First-principles data

WC run on strontium peroxide (I4/mmm) finished: volume per atom = 13.8 Å^3/atom; vs experimental value: volume 13.76 Å³/atom (diffraction)